First-principles data

MnFe2Ge in Fm-3m / LAK (remark: not the ground state) / density of states N(E) averaged over approximately E_F ± 0.2 eV: 1.026 states/eV per atom / Fermi velocity averaged over the Fermi surface: 2.803 10⁵ m/s / spin polarization near E_F: -52.15 % / maximum atom-resolved spin moment: 2.701 μB
ordered NbW0.5Mo1.5 in Cmm2, ε_biax = -2% in the (001) plane / GGA-PBE / cell volume per atom: 16.2 A^3/atom
B6N5P in Cm, ε_biax = +1.2% in the (001) plane / HSE06@PBE / calculated band gap E_g: 2.63 eV
GaSe, sheet / HSE / CBM depth below vacuum: 3.65 eV
low quartz (SiO2), ε_biax = +1.2% in the (0001) plane / PET-OMat-S (machine-learned potential) / cell volume per atom: 13.6 A^3/atom [experiment: unstrained SiO2 (P3221): volume 12.54 Å³/atom (diffraction)]
Sn2S3Se, sheet / DFT-LDA (remark: doubtful) / VBM depth below vacuum: 6.49 eV
Ti in Im-3m / GGA-PBEsol / cell volume per atom: 16.5 A^3/atom [experiment: volume 17.68 Å³/atom (298 K, diffraction)]
MgVAsO6 in Cm, ε = +1.5% along [001], all other strain components zero / r²SCAN / total energy per atom referenced to zero strain: 0.912 meV/atom / stress along the uniaxial loading direction (positive for tension): 2.012 GPa
W2V2S7Se in Pm, constrained to the W2Mo2S7Se lattice / PBE+D3(BJ) / density of states N(E) averaged over approximately E_F ± 0.4 eV: 0.453 states/eV per atom
MgCdZn4O6 in P3m1 / revTPSS / calculated smallest direct gap: 0.290 eV
Hf3Zr2C4N in Cm / PET-OMat-S (machine-learned potential) / cell volume per atom: 12.6 A^3/atom
anatase TiO2 in I41/amd, +1% biaxial strain in the (110) plane / GFN1-xTB (tight binding) / cell volume per atom: 10.3 A^3/atom [experiment: unstrained TiO2 (I41/amd): volume 12.01 Å³/atom (diffraction)]
KCrSe2 in R-3m, (0001)-plane biaxial strain: +1.5%, cell clamped out of plane / PW91 / net magnetic moment μ: 0.75 μ_B/atom [experiment: unstrained KCrSe2 (R-3m): saturation moment per atom 0.6825 μB (in a saturating field, 2 K, vibrating-sample magnetometry)]
BiSbI6, sheet, +1% uniaxial strain along a shortest lattice vector / GGA-PBE / CBM depth below vacuum: 4.05 eV
AuAl2Bi2 in C2/c, -0.5% uniaxial strain along [001] / MACE-MPA-0 (machine-learned potential) / cell volume per atom: 24.5 A^3/atom
Ta2O5 in Cmmm, +1.5% axial strain in the [001] direction / PET-OMat-S+D3(BJ) (machine-learned potential) / cell volume per atom: 14.2 A^3/atom [experiment: unstrained Ta2O5 (Pmmm): volume 12.73 Å³/atom (diffraction)]
La2GaAlO6 in P4/mmm / PET-OMat-S (machine-learned potential) / elastic tensor component C44: 119.0 GPa
RuIrNiSi6 in I4mm / GGA-PBEsol (remark: doubtful: it includes the strain energy of another functional's geometry) / ΔE_f: -0.44 eV atom⁻¹
BaYAu2O5 in P4/mmm / GGA-PBEsol (remark: doubtful: it includes the strain energy of another functional's geometry) / ΔE_f: -1.44 eV atom⁻¹
Pt5PdGe2Si in Amm2, ε = +3% along [010], all other strain components zero / PET-OMat-S (machine-learned potential) / total energy per atom referenced to zero strain: 9.814 meV/atom / stress along the uniaxial loading direction (positive for tension): 6.474 GPa
ordered In0.4Al0.6P in Imm2, ε_biax = -2% in the (100) plane / GFN1-xTB (tight binding) / total energy per atom referenced to zero strain: 7.763 meV/atom / ⟨σ_∥⟩ (tension positive): -2.696 GPa
TiNbAlC in P-6m2 / TPSS / density of states N(E) averaged over approximately E_F ± 0.2 eV: 0.338 states/eV per atom
Cu5Ge2 in R-3m, ε_biax = -2.4% in the (0001) plane / GGA-PBE / lattice parameter a: 4.028 Å / unit-cell parameter c: 20.43 Å / mass density: 8.035 g/cm³ / average nearest-neighbor distance: 2.468 Å / min. Ge–1NN distance: 2.460 Å / maximum distance from Ge to its first-shell neighbors: 2.898 Å
LiAsP3O10H in C2 / GGA-PBE / hole effective mass (harmonic mean over directions): 1.216 m_0